DFT results

- AuPdCa2, (110) film, thickness of about 10 Å, with substitution of the outermost Ca by Mg: HSE12 (remark: doubtful) density of states within about 0.2 eV of the Fermi level 0.331 states/eV per atom
- RuCo2Cu4Au2 (Immm): PET-OMat-S (machine-learned potential) shear modulus (Hill average) 51.32 GPa, Young's modulus (Hill average) 138.6 GPa, highest zone-centre vibration of the computed cell 217.0 cm⁻¹, Poisson's ratio (Hill average) 0.351, longitudinal speed of sound in a polycrystal 4.319 km/s, transverse speed of sound in a polycrystal 2.072 km/s
- Al4ZnNi (I41/amd), (110)-oriented surface, slab thickness = 6.1 Å: HSE work function 4.54 eV
- Ga3InMg4Ba2 (P-4m2), substitutional cadmium impurity at the magnesium site (site 2 of 3), 1 in every 16 substituted: LDA (remark: doubtful: it includes the strain energy of another functional's geometry) substitution energy -0.12 eV
- BiAlCd2O6 (R3), neutral missing bismuth atom, supercell size: 40 atoms: GW (G0W0 from HSE06) (remark: doubtful) theoretical widest gap near the Fermi level 1.334 eV, theoretical gap between filled and empty levels 1.334 eV
- Cs3H2F (I4/mmm), (100)-oriented surface, slab thickness = 10.8 Å: HSEsol electron affinity 0.78 eV
- SrHf3As4 (P63/mmc), neutral As vacancy (next to 6 Hf), 48-atom cell: r²SCAN+D3(BJ) density of states within about 0.4 eV of the Fermi level 0.312 states/eV per atom
- Mn2GeI6, neutral Mn-on-Ge antisite in a sheet, 36-atom cell: HSE (remark: not the ground state) electron affinity 2.99 eV
- WNb2TaS8 (P-6m2), substitutional phosphorus impurity at the sulfur site (site 3 of 4), 1 in every 32 substituted: r²SCAN+D3(BJ) (remark: doubtful: the cells may differ in a second way, such as a distortion that only some of them made, so their differences needn't come from the stated change) substitution energy 2.16 eV
- Sr2TaN3 (C2/c), (001) surface, 12.5 Å film: HSE theoretical band gap 2.73 eV
- Zn2YGe2 (Cmcm), (001)-oriented surface, slab thickness = 6.0 Å: HISS work function 4.33 eV
- ZrSc2N3 (P-3m1), (10-10)-oriented surface, slab thickness = 13.8 Å: r²SCAN surface energy 2.83 J/m2
- SrCuFe2F8 (Cmmm): r²SCAN largest spin moment on one atom 3.938 μB
- TaW4MoN6 (P3m1): OFR2 density of states within about 0.4 eV of the Fermi level 0.669 states/eV per atom
- Al3Ga2AsSb4 (Cm): r²SCAN volume 27.9 Å³/atom
- epsilon-tantalum nitride (P-62m): rSCAN density of states within about 0.4 eV of the Fermi level 0.101 states/eV per atom
- KRbH2I4 (I422): GGA-PBEsol bulk modulus 10 GPa
- monteponite (cadmium oxide), substitutional sulfur impurity at the oxygen site, 1 in every 16 substituted: GGA-PBEsol substitution energy 1.74 eV
- TiZrN (C2/m), (001)-oriented surface, slab thickness = 9.9 Å: PET-OMat-S (machine-learned potential) surface energy 1.62 J/m2
- W2NbVO10 (P4mm), neutral vanadium on the tungsten site, supercell size: 28 atoms: PBEsol+DMFT largest lasting moment of a d shell in the paramagnet 0.881 μB, largest instantaneous moment of a d shell 1.618 μB
- Hf2Ni3CuAl2 (P3m1): PET-OMat-S (machine-learned potential) volume 14.6 Å³/atom
- AgPtF6 (R-3), neutral interstitial hydrogen, 32 atoms per supercell, pure elements as reference: r²SCAN+SOC (remark: doubtful: it includes the strain energy of another functional's geometry) defect formation energy -1.57 eV
- TaNi3 (P63/mmc), (10-10) surface, 8.8 Å film: GGA-PBEsol (remark: doubtful: the cell's symmetry or starting geometry may have kept it from a lower structure) surface energy 2.65 J/m2
- PbCu3Nb12 (Fm-3): r²SCAN+SOC density of states within about 0.4 eV of the Fermi level 1.192 states/eV per atom
- Sr3Sc2O5Te (P4/mmm): HSE theoretical widest gap near the Fermi level 3.144 eV, theoretical gap between filled and empty levels 3.144 eV
- Mo2WGe6 (Immm), (010)-oriented surface, slab thickness = 12.3 Å: optB88-vdW work function 4.52 eV
- ScTa2Al4 (I4/mmm), W substituting for Sc, 1 in 4: r²SCAN+rVV10 (remark: doubtful: it includes the strain energy of another functional's geometry) substitution energy 2.85 eV
- Ru4Zr5Sc (P4/mmm): HSE density of states within about 0.2 eV of the Fermi level 0.568 states/eV per atom
- S (C2221): r²SCAN+D3(BJ) (remark: doubtful: it relaxed to a cell whose proportions differ from the given one's by over 8%) volume 24.5 Å³/atom; vs experiment: S (Fddd): volume 25.76 Å³/atom (298 K, diffraction)
- ZnCo2V2 (P4/mbm), (101)-oriented surface, slab thickness = 9.9 Å: r²SCAN density of states within about 0.2 eV of the Fermi level 0.892 states/eV per atom
- AlPt2Mg (I4/mmm), substitutional silver impurity at the magnesium site, 1 in every 8 substituted: PET-MAD-S 1.6 (machine-learned potential) substitution energy 1.54 eV
- BaTeI (C2/m): r²SCAN lattice constant a 8.320 Å, lattice constant b 16.31 Å, lattice constant c 4.911 Å